Calculated properties

r²SCAN gives V2Se3 (R-3c) (remark: not the ground state; doubtful) a mean atomic volume of 18 Å3/atom.

MACE-MPA-0+D3(BJ) (machine-learned potential) gives CH4N2Te (P2_12_12) (pressurized to 0.5 GPa) (remark: doubtful: it relaxed to a cell whose proportions differ from the given one's by over 8%) a mean atomic volume of 12 Å3/atom.

r²SCAN predicts that SrCaMg4Al4N8 (P1) (biaxially strained by +0.75% in the (001) plane) has a mean atomic volume of 12 Å3/atom.

vdW-DF-C09 predicts that MgCd4STe4 (I-4m2) has a mean atomic volume of 32 Å3/atom.

HSE06+D3(BJ) gives Hf2Br5Cl (Amm2) a mean atomic volume of 29 Å3/atom.

MACE-MPA-0 (machine-learned potential) predicts that MnPt4CoNi3 (Imm2) (biaxially strained by +1% in the (001) plane) has a mean atomic volume of 14 Å3/atom.

PET-OMat-S (machine-learned potential) predicts that Cu2CdSnSe4 (Fmm2) has a mean atomic volume of 25 Å3/atom. Experiment gives Cu2CdSnSe4 (I-42m) a volume of 24.26 Å³/atom (diffraction).

GGA-PBEsol predicts that PtCo4Pd (P3m1) has a mean atomic volume of 12 Å3/atom.

r2SCAN+SOC gives NbW7 (P4/mmm) (pressurized to 8 GPa) a mean atomic volume of 16 Å3/atom.

PBEsol+D3 gives KBe4As3 (P4/mmm) a mean atomic volume of 17 Å3/atom.

r²SCAN predicts that Cs2FeF5 (P4/mmm) has a mean atomic volume of 22 Å3/atom.

MACE-MPA-0+D3(BJ) (machine-learned potential) gives ZrSe2O6 (P-3m1) (biaxially strained by -3% in the (0001) plane) a mean atomic volume of 16 Å3/atom.

r2SCAN+rVV10 predicts that C6N6O3 (P2_1) has a mean atomic volume of 13 Å3/atom.

GGA-PBEsol gives InAl3P2SbAs (Cm) (biaxially strained by -2% in the (100) plane) a mean atomic volume of 23 Å3/atom.

CHGNet 0.3.0 (machine-learned potential) gives Zr5Te4 (I4/m) (biaxially strained by -1.5% in the (001) plane) a mean atomic volume of 25 Å3/atom. Measurements on unstrained Zr5Te4 (I4/m) find a volume of 24.74 Å³/atom (293 K, diffraction).

PET-OMat-S (machine-learned potential) gives Mn2Ga3 (P-3m1) (biaxially strained by -2.4% in the (0001) plane) a mean atomic volume of 15 Å3/atom.

HSE12s predicts that V12Cu3Ni (I4/mmm) has a mean atomic volume of 13 Å3/atom.

GGA-PBEsol predicts that Sn4Zn3PbSe2Te6 (Pm) has a mean atomic volume of 29 Å3/atom.

GGA-PBEsol gives Y3Ni4Ge4 (Immm) a mean atomic volume of 16 Å3/atom.

GGA-PBEsol gives PtGeNiSi3 (Pm) a mean atomic volume of 15 Å3/atom.

HSEsol gives PbSnMgSe3 (I4mm) a mean atomic volume of 26 Å3/atom.

GGA-PBEsol predicts that Sn4GeTe5 (I4/mmm) has a mean atomic volume of 30 Å3/atom.

r²SCAN predicts that InGa4Al2Sb7 (R3m) (biaxially strained by -1.5% in the (0001) plane) has a mean atomic volume of 29 Å3/atom.

r2SCAN+D3(BJ) predicts that Ga7AlTe2Se6 (P3m1) (uniaxial [1-100] strain of -1%) has a mean atomic volume of 26 Å3/atom.